Simulation summary

r²SCAN+D3(BJ) run on rhombohedral Cd2Sc3InO8 (space group R-3m), (0001) in-plane biaxial strain of -3.6% finished: V/N = 12.6 A^3/atom
r2SCAN run on SrBiBS4 (space group C2/m), +1.2% biaxial strain in the (100) plane finished: V/N = 24.1 A^3/atom
MEAM (force field) run on L12 PtCu3, +1% uniaxial strain parallel to [110] finished: V/N = 12.8 A^3/atom
r2SCAN run on monoclinic AlPO4 (space group P2_1), (001) in-plane biaxial strain of +1.2% finished: V/N = 15.6 A^3/atom [measured: unstrained AlPO4 (P3121): volume = 12.89 Å³/atom (diffraction)]
MACE-MPA-0 (machine-learned potential) run on trigonal Cu2TiAs2 (space group P-3m1) finished: V/N = 16.3 A^3/atom
r²SCAN+D3(BJ) run on triclinic CuAgAl2C2O2Cl8 (space group P1), +1.5% uniaxial strain parallel to [010] finished: V/N = 23.8 A^3/atom
r2SCAN run on hexagonal Al5Zn (space group P-6m2) finished: V/N = 15.8 A^3/atom
r2SCAN run on cubic RaSrMgMoO6 (space group F-43m) finished: V/N = 13.2 A^3/atom